Calculated properties

B1 Co2 (space group I4/mcm, no. 140)
functional: DFT-PBEsol
N(E) within ~0.4 eV of E$_{F}$: 1.071 states/eV per atom
spin polarisation in the vicinity of the Fermi level: -47.67 %
largest local spin magnetic moment μ$_{spin}$: 0.921 μB
expt.: ordered moment = 0.8 μB (tetragonal CuAl2-type, for Co)

Ba2 Hf1 O6 Sc1 (space group Fm$\bar{3}$m, no. 225)
functional: BLYP
N(E) within ~0.4 eV of E$_{F}$: 0.720 states/eV per atom

Hf2 Se4 Sn1 Te2 (space group P3m1, no. 156)
functional: rVV10
N(E) within ~0.4 eV of E$_{F}$: 0.284 states/eV per atom

Al7 Co2 Ga1 Ir4 Rh2 (space group R$\bar{3}$m, no. 166), two widely spaced dopants
functional: DFT-HSE06
remark: doubtful
N(E) within ~0.4 eV of E$_{F}$: 0.264 states/eV per atom